fcc niobium dihydride, +1.2% [001] uniaxial strain; PET-OMat-S (machine-learned potential) (remark: without LO-TO splitting); highest-frequency Γ mode without LO–TO splitting 1286 1/cm
half-Heusler ZrNiGe (space group F$\bar{4}$3m, no. 216); PBE (remark: without LO-TO splitting); highest-frequency Γ mode without LO–TO splitting 243 1/cm
ScAlGaN$_3$ (space group P3m1, no. 156); PBEsol (remark: without LO-TO splitting); highest-frequency Γ mode without LO–TO splitting 703 1/cm
BaCa2As2 (space group P-3m1); PBEsol (remark: without LO-TO splitting); highest-frequency Γ mode without LO–TO splitting 205 1/cm
Y$_2$C (diyttrium carbide) (space group R$\bar{3}$m, no. 166), +1.5% [0001] uniaxial strain; PET-OMat-S (machine-learned potential) (remark: without LO-TO splitting); highest-frequency Γ mode without LO–TO splitting 375 1/cm
Pt$_2$CuIn (space group P4/mmm, no. 123), with the lattice vectors of Pt$_2$CuAl; MACE-MPA-0 (machine-learned potential) (remark: without LO-TO splitting); highest-frequency Γ mode without LO–TO splitting 247 1/cm
C (space group Fd-3m), +1.6% uniaxial strain along [001]; RPBE (remark: without LO-TO splitting); highest-frequency Γ mode without LO–TO splitting 1267 1/cm; vs expt.: unstrained C (diamond, Fd-3m): highest zone-centre phonon = 1332 cm⁻¹ (single crystal, Raman)
La$_3$ScN (space group Pm$\bar{3}$m, no. 221); MACE-MPA-0 (machine-learned potential) (remark: without LO-TO splitting); highest-frequency Γ mode without LO–TO splitting 187 1/cm
AlAs (aluminum arsenide); PET-OMat-S+D3(BJ) (machine-learned potential) (remark: without LO-TO splitting); highest-frequency Γ mode without LO–TO splitting 360 1/cm; vs expt.: highest zone-centre phonon = 363 cm⁻¹ (zinc blende, Raman)
NaNSe$_3$ (space group R$\bar{3}$c, no. 167); PBEsol (remark: without LO-TO splitting); highest-frequency Γ mode without LO–TO splitting 690 1/cm
IrPtSi2 (space group P4/mmm), on the lattice of IrPtAl2; PBEsol (remark: without LO-TO splitting); highest-frequency Γ mode without LO–TO splitting 372 1/cm
fluorite-type cobalt disilicide (space group Fm$\bar{3}$m, no. 225), +2% [110] uniaxial strain; r2SCAN (remark: without LO-TO splitting); highest-frequency Γ mode without LO–TO splitting 350 1/cm
InB3N4 (space group P-43m); PBEsol (remark: without LO-TO splitting); highest-frequency Γ mode without LO–TO splitting 994 1/cm
Mg3Sb2 (space group P-3m1); PET-MAD-S 1.6+D3(BJ) (machine-learned potential) (remark: without LO-TO splitting); highest-frequency Γ mode without LO–TO splitting 256 1/cm
K2Te (space group Fm-3m); PBEsol+D3(BJ) (remark: without LO-TO splitting); highest-frequency Γ mode without LO–TO splitting 121 1/cm
VTa$_3$N$_4$ (space group P$\bar{6}$m2, no. 187); PET-OMAD-S (machine-learned potential) (remark: without LO-TO splitting); highest-frequency Γ mode without LO–TO splitting 621 1/cm
hcp Cd (space group P63/mmc); PET-OMat-S (machine-learned potential) (remark: without LO-TO splitting); highest-frequency Γ mode without LO–TO splitting 102 1/cm
RhCuAl$_2$ (space group Fm$\bar{3}$m, no. 225); PET-OMat-S (machine-learned potential) (remark: without LO-TO splitting); highest-frequency Γ mode without LO–TO splitting 297 1/cm
Hf$_2$Si (dihafnium silicide) (space group I4/mcm, no. 140); PET-OMAD-S (machine-learned potential) (remark: without LO-TO splitting); highest-frequency Γ mode without LO–TO splitting 330 1/cm
MoCoCu2 (space group P4mm); MACE-MPA-0 (machine-learned potential) (remark: without LO-TO splitting); highest-frequency Γ mode without LO–TO splitting 210 1/cm
Pd$_2$AuAgSn (space group P3m1, no. 156); PBEsol (remark: without LO-TO splitting); highest-frequency Γ mode without LO–TO splitting 201 1/cm
TiNi$_2$Pt (space group Fm$\bar{3}$m, no. 225); PBEsol (remark: without LO-TO splitting); highest-frequency Γ mode without LO–TO splitting 209 1/cm
alpha-Ta2C (space group P-3m1), -3.6% biaxial strain in the (0001) plane; r2SCAN (remark: without LO-TO splitting); highest-frequency Γ mode without LO–TO splitting 703 1/cm
half-Heusler MgCuBi; PBEsol (remark: without LO-TO splitting); highest-frequency Γ mode without LO–TO splitting 195 1/cm
In$_2$AlN$_3$ (space group Imm2, no. 44); PBEsol (remark: without LO-TO splitting); highest-frequency Γ mode without LO–TO splitting 672 1/cm
ordered Sc$_{0.5}$Al$_{0.5}$N (space group P$\bar{4}$m2, no. 115); PET-MAD-S 1.6+D3(BJ) (machine-learned potential) (remark: without LO-TO splitting); highest-frequency Γ mode without LO–TO splitting 688 1/cm
MgCd$_2$Se$_3$ (space group P3m1, no. 156); PBEsol (remark: without LO-TO splitting); highest-frequency Γ mode without LO–TO splitting 288 1/cm
SrSnGe (space group P$\bar{6}$m2, no. 187); PET-OMat-S (machine-learned potential) (remark: without LO-TO splitting); highest-frequency Γ mode without LO–TO splitting 165 1/cm
MoTaW$_2$ (space group P4/mmm, no. 123); PET-OMat-S (machine-learned potential) (remark: without LO-TO splitting); highest-frequency Γ mode without LO–TO splitting 226 1/cm
half-Heusler ScNiSb, at a pressure of 5 GPa; PBEsol (remark: without LO-TO splitting); highest-frequency Γ mode without LO–TO splitting 266 1/cm
CaMg$_2$As$_2$ (space group P$\bar{3}$m1, no. 164), ε$_{biax}$ = -0.75% in the (0001) plane; PBEsol (remark: without LO-TO splitting); highest-frequency Γ mode without LO–TO splitting 285 1/cm
Si$_2$CSn (space group Fmm2, no. 42); PET-OMat-S (machine-learned potential) (remark: without LO-TO splitting); highest-frequency Γ mode without LO–TO splitting 678 1/cm